SrH2S2, atomically thin sheet, two layers, parallel, H over S / HSE06+D3 / calculated smallest direct gap 4.874 eV / binding energy of the two layers 0.189 J/m²
ZrCu (Cmmm, orthorhombic) / PBEsol / density of states within about 0.4 eV of the Fermi level 0.963 states/eV per atom
RbAlS2 (Ama2, orthorhombic) / HSEsol / calculated band gap 4.12 eV
BaSrCaIn2Sb4 (Cm, monoclinic), 1 + 1 superlattice / r2SCAN / density 5.399 g/cm³ / mean distance to the nearest neighbour 3.042 Å / lattice constant a 16.97 Å / lattice constant b 4.719 Å / lattice constant c 7.969 Å / β of the conventional cell 108.8 °
TiTaCo (Fmmm, orthorhombic) / r2SCAN / volume 15.0 Å³/atom
MoMnCoGa (F-43m, cubic) / r2SCAN (remark: doubtful) / reflectance at 589 nm 50.61 % / refractive index at 589 nm 4.418 / extinction coefficient at 589 nm 2.535 / refractive index at 193 nm 1.410 / extinction coefficient at 193 nm 2.316
MgZnC (P3m1, trigonal), 3 + 3 superlattice / mTASK / calculated band gap 0.77 eV
KTiO3 (C2/m, monoclinic) / r2SCAN / volume 12.3 Å³/atom
YPt2Pb (P63/mmc, hexagonal) / PBEsol / energy of formation -0.78 eV/atom
LaGdTa2O8 (P2, monoclinic), 1 + 1 superlattice / PBEsol (remark: doubtful) / mean electron mass 9.24 m_e
Ga2TeSe, atomically thin sheet, two layers, turned 180°, Se over Ga / HSEsol / calculated smallest direct gap 1.696 eV
PdPt2NiSiGe (P3m1, trigonal), 1 + 1 superlattice / PBEsol / density of states within about 0.4 eV of the Fermi level 0.341 states/eV per atom
LuScSe4 (P4/nmm, tetragonal), 4 + 4 superlattice / r2SCAN / volume 21.2 Å³/atom
MgMnSe2 (P4/nmm), 4 + 4 superlattice / HISS (remark: not the ground state) / net moment 1.25 μB/atom
Co2HfGe2 (I4/mmm, tetragonal) / PBEsol+DMFT / largest lasting moment of a d shell in the paramagnet 0.184 μB / largest instantaneous moment of a d shell 1.383 μB / mass enhancement of the quasiparticles 1.326
monoclinic cobalt monogermanide / r2SCAN / volume 13.0 Å³/atom
ScRuGa (Imma) / PBEsol / bulk modulus 151 GPa
Ni2AsSe2, atomically thin sheet, two layers, turned 180°, Se over Se / r2SCAN+D3(BJ) / lattice constant a 3.563 Å / mean distance to the nearest neighbour 2.372 Å / height between the outermost atoms 13.10 Å / spacing of the two layers' centres 8.255 Å
Pd4Al3Ga3 (P2/m, monoclinic), 1 + 1 superlattice / r2SCAN / density 7.435 g/cm³ / mean distance to the nearest neighbour 2.531 Å / lattice constant a 5.194 Å / lattice constant b 4.216 Å / lattice constant c 7.300 Å / β of the conventional cell 90.14 °
NiAgIn4 (P4/nbm, tetragonal), 1 + 1 superlattice / HSE12s / density of states within about 0.4 eV of the Fermi level 0.365 states/eV per atom
1T-VTe2 (P-3m1) / BEEF-vdW / volume 27.3 Å³/atom; vs measured: VTe2 (C2/m): volume 24.47 Å³/atom (diffraction)
Nb2ZrTiSi4 (Pm) / r2SCAN / volume 15.7 Å³/atom
Cu2AuGaS4 (I-42m, tetragonal) / r2SCAN / density of states within about 0.4 eV of the Fermi level 0.569 states/eV per atom
TaVMo2Mn2Ge2 (P-4m2, tetragonal), 1 + 1 superlattice / TM (remark: doubtful) / calculated band gap 0.00 eV